Computed values

Q: What does r²SCAN give for NiPt intermetallic in Fd-3m?
A: The formation energy is -0.1 eV/atom.
Measurements on NiPt (P4/mmm) find a formation enthalpy of -19 kJ/mol, or -0.096 eV/atom (298 K, calorimetry).

Q: What does r²SCAN give for a (01-2) slab of As<sub>23</sub>Ga<sub>16</sub>SbSn<sub>3</sub>Zn<sub>5</sub> in P1?
A: The surface energy is 0.8 J/m2.

Q: What does r²SCAN give for Ru<sub>14</sub>B<sub>9</sub> (ruthenium boride) in P-6?
A: The density is 10.03 g/cm³, the energy above competing phases is 42 meV/atom, the cohesive energy is 6.49 eV/atom and the states at Fermi level is 0.45 per eV per atom.

Task: estimate the r²SCAN result for neodymium hexaboride in Pm-3m.
Answer: shear modulus 120 GPa and Young's modulus 295 GPa

Q: What does HSE give for NaLi<sub>5</sub>MgTe<sub>4</sub> (sodium lithium magnesium telluride) in Cmcm?
A: The calculated least direct gap is 3.21 eV.

Task: estimate the r²SCAN result for CdSn<sub>3</sub>O<sub>7</sub> (cadmium tin oxide) in P-1.
Answer: formation energy -1.7 eV/atom

Q: What does r²SCAN+D4 give for the (0001) surface of Al2GeSe4 in P-3m1?
A: The surface energy is 0.1 J/m2.

Task: estimate the r²SCAN result for Lu<sub>27</sub>In<sub>7</sub>ZrN<sub>35</sub> (lutetium indium zirconium nitride) in P3.
Answer: calculated band gap 0.0 eV

Q: What does HSE give for As<sub>5</sub>Lu<sub>3</sub>O<sub>12</sub> in R3?
A: The formation energy is -2.2 eV/atom.

Q: What does r²SCAN give for La<sub>3</sub>YSe<sub>6</sub> (lanthanum yttrium selenide) in Ia-3?
A: The volume is 33 Å³/atom.

Q: What does r²SCAN give for LaMo<sub>5</sub>O<sub>72</sub>UY<sub>35</sub> in P1?
A: The density is 5.46 g/cm³, the energy above competing phases is 19 meV/atom and the cohesive energy is 6.97 eV/atom.

Q: What does r²SCAN+rVV10 give for SiB39P40 in P-4?
A: The shear modulus is 148 GPa and the Young's modulus is 344 GPa.

Task: estimate the r²SCAN result for CuLiMgS<sub>2</sub>Se<sub>2</sub>Si in P-42<sub>1</sub>m.
Answer: shear modulus 22 GPa and Young's modulus 57 GPa

Q: What does r²SCAN give for LaNi4Ru in Cmmm?
A: The bulk modulus is 142 GPa.

Task: estimate the r²SCAN result for the (112) surface of MgTiO3 in P21/c.
Answer: ionization energy 7.2 eV

Q: What does GGA-PBEsol give for ZrIrSi (zirconium iridium silicide) in Pnma?
A: The net magnetic moment is 0.0 μB/atom.